First-principles data

ordered Hf0.25Zr0.5Ti0.25O2 (space group P-4m2) (at 8 gigapascals) was studied in MACE-MPA-0 (machine-learned potential), where its average volume per atom equals 10.8 Å³/atom.

W3O (space group P-31c) was studied in PET-OMAD-S (machine-learned potential), where its average volume per atom equals 13.4 Å³/atom.

zinc selenide (space group P63mc) was studied in PET-OMat-S (machine-learned potential), where its average volume per atom equals 23.6 Å³/atom. In the lab, ZnSe (F-43m) shows a volume of 22.76 Å³/atom (diffraction).

MoO6V3 (space group R3) (+2.4% uniaxial strain parallel to [0001]) was studied in DFT-PBE (remark: doubtful), where its average volume per atom equals 10.1 Å³/atom.

AsGa3P2 (space group Cc) (biaxially strained by -1% in the (001) plane) was studied in DFT-PBE, where its average volume per atom equals 21.8 Å³/atom.

Within rVV10, PtS4Ti (space group C2/m) is found to have an average volume per atom of 19.8 Å³/atom.

SiGe (space group P63/mmc) was studied in RPBE, where its average volume per atom equals 18.7 Å³/atom.

ordered In0.75Ga0.25Te0.5Se0.5 (space group Cm) (-1.5% uniaxial strain parallel to [100]) was studied in PBE+D3(BJ), where its average volume per atom equals 30.7 Å³/atom.

BaCoOSe (space group Cmcm) was studied in DFT-PBEsol, where its average volume per atom equals 19.7 Å³/atom.

orthorhombic platinum silicide (space group Pnma) (+2% uniaxial strain parallel to [100]) was studied in DFT-PBEsol, where its average volume per atom equals 15.0 Å³/atom. As measured, unstrained PtSi (Pnma) has a volume of 14.79 Å³/atom (diffraction).

Within MACE-MPA-0 (machine-learned potential), Ag2Al6Co2CuNi (space group Pmm2) is found to have an average volume per atom of 13.5 Å³/atom.

Within vdW-DF, BrPPd2Sb2 (space group P21) is found to have an average volume per atom of 23.5 Å³/atom.